ordered Ta₀.₂₅Nb₀.₇₅Sb in Pmm2 / r²SCAN (remark: without LO-TO splitting) / top optical phonon: 233 cm-1
rutile titania in P4₂/mnm / LDA+U / computed band gap: 2.11 eV; vs experiment: band gap 3.0 eV (rutile)
tin(II) sulfide (SnS) in Fm3̄m, on the lattice of GeS / GGA-PBEsol / elastic constant C11: 308.9 GPa / elastic constant C12: 50.58 GPa / elastic constant C44: -32.72 GPa
BaSrF4 in P4/mmm / GGA-PBEsol / mean electron mass: 0.53 m_e
hexagonal iron germanide, no spin / GGA-PBE / volume: 14.2 Å³/atom; vs experiment: FeGe (P213): volume 12.89 Å³/atom (diffraction)
AlGa₂InO₆ in R3, -0.75% biaxial strain in the (0001) plane / GGA-PBE / computed band gap: 2.48 eV
CrGaP in P6̄2m / PET-OMat-S (machine-learned potential) / shear modulus (Hill average): 44.83 GPa / Young's modulus (Hill average): 122.0 GPa / elastic constant C11: 216.6 GPa / elastic constant C12: 146.6 GPa / elastic constant C13: 84.63 GPa / elastic constant C33: 251.2 GPa
CuNiSi₂ in Pmn2₁ / PET-OMat-S (machine-learned potential) (remark: without LO-TO splitting) / top optical phonon: 354 cm-1